With DFT (r2SCAN), we obtain for ordered Ba₀.₅Sr₀.₂₅Ca₀.₂₅TiO₃ (No. 139) (remark: doubtful: it includes the strain energy of another functional's geometry) an E_mix (ref. BaSrTi₂O₆ and BaCaTi₂O₆, both P4/mmm) of 0.403 meV atom⁻¹. Calculations on the (11-20) surface of Ti (P6/mmm) (6.8 Å film) with DFT (PBEsol) yield a WF of 4.46 eV. When Ti (P63/mmc) is measured, the work function is 4.33 eV (approximate). Calculations on a neutral Vac(N) center (site 2 of 4) in Ge₃N₄ (No. 159) (in the nitrogen-rich limit, using a cell of 28 atoms) with optB88-vdW (remark: doubtful: it includes the strain energy of another functional's geometry) yield a formation enthalpy of 2.52 eV. Calculations on MgAg2 (Fd-3m) with DFT (LDA) yield an enthalpy of formation of -0.11 eV per atom. Calculations on Mg4AlSb (R-3m) with PET-MAD-S 1.6 (machine-learned potential) yield a second-order elastic constant C44 of 28.94 GPa. Calculations on NaBiTe₂ (No. 160) with DFT (r2SCAN) (remark: doubtful: it includes the strain energy of another functional's geometry) yield an enthalpy of formation of -0.46 eV per atom. Calculations on a (112̄0)-oriented surface of B₂NP (No. 156) (thickness t = 4.3 Å) with DFT (PBE) yield an electron affinity (EA) of 5.23 eV. Calculations on Hg substituting for Ga in InGaSe2 (R3m) (1 in 7) with optB88-vdW (remark: doubtful: it includes the strain energy of another functional's geometry) yield a substitution energy of 0.75 eV. Calculations on MoSi₃C₄ (No. 156) with PET-OMat-S (machine-learned potential) yield a lowest optical-branch frequency at the BZ center (negative for an imaginary mode) of 101.3 cm⁻¹. With PW91, we obtain for a (112̄0)-oriented surface of WC-type TaN (thickness t = 8.8 Å) a mean density of states in a window of roughly ±0.2 eV centred on E_F of 0.507 states/eV per atom. With rVV10, we obtain for ordered WTaS₁.₅Te₀.₅Se₂ (No. 156) a mean atomic volume of 21.6 Å³/atom. Calculations on Hf₂CN (No. 123) with MS2 (remark: doubtful) yield a mean density of states in a window of roughly ±0.4 eV centred on E_F of 0.217 states/eV per atom and an E_mix (ref. HfC and HfN, both Fm3̄m) of -58.53 meV atom⁻¹. Calculations on a (100)-oriented surface of CdSnO₃ (No. 12) (thickness t = 17.4 Å) with DFT (r2SCAN) (remark: doubtful: it includes the strain energy of another functional's geometry) yield a surface energy γ of 0.93 J m⁻². With PBE+D3(BJ), we obtain for a neutral Oᵢ center in ordered Ge₀.₅Si₂.₅N₄ (No. 6) (relative to the pure elements, supercell of 28 atoms) (remark: doubtful: it includes the strain energy of another functional's geometry) a formation enthalpy of 1.02 eV. Calculations on a (110)-oriented surface of FeRu (No. 123) (thickness t = 9.1 Å) with RPBE (remark: doubtful) yield a WF of 4.68 eV. With HSE06@PBE, we obtain for a (112̄0)-oriented surface of CuPt-ordered Ga₀.₅Al₀.₅As (thickness t = 4.0 Å) a valence band maximum below the vacuum level of 5.81 eV. With r²SCAN+D3(BJ)-ATM, we obtain for a Sb(Te) center (site 2 of 2) in ordered MgS₀.₇₅Te₀.₂₅ (No. 6) (site fraction 1/4) (remark: doubtful: it includes the strain energy of another functional's geometry) a substitution energy of 2.33 eV. With DFT (PBEsol), we obtain for Ti₄NbN₅ (No. 71) a mean atomic volume of 9.6 Å³/atom. Calculations on a Sc(Ti) center (next to 4 Mo, 6 Si and 2 Ti) in ordered TiW₀.₅Mo₀.₅Si₂ (No. 25) (site fraction 1/8) with DFT (PBEsol) yield an a-axis length of 3.062 Å, a b lattice parameter of 8.037 Å, a unit cell dimension c of 4.701 Å, a ⟨d⟩ from the doped site to its 12 NNs of 2.793 Å and a relative change in volume per atom of 0.969 %. Calculations on the (11-20) surface of TiAlN2 (P3m1) (4.7 Å film) with DFT (r2SCAN) yield a WF of 3.02 eV. Calculations on CoFe (No. 11) with DFT (LDA) (remark: doubtful: it includes the strain energy of another functional's geometry) yield an enthalpy of formation of 0.08 eV per atom. Calculations on a (112̄0)-oriented surface of AuSbTe₂ (No. 160) (thickness t = 4.2 Å) with DFT (PBEsol) yield an electron affinity (EA) of 3.88 eV. Calculations on a neutral W vacancy (site 1 of 2) in WMoN2 (P3m1) (32-atom cell, from the pure elements) with PET-MAD-S 1.6 (machine-learned potential) yield a formation enthalpy of -0.68 eV. With PET-OMat-S (machine-learned potential), we obtain for BaZnO₂ (No. 152) a mean atomic volume of 17.6 Å³/atom. Experimentally, BaZnO2 (P3121) has a volume of 17.00 Å³/atom (diffraction).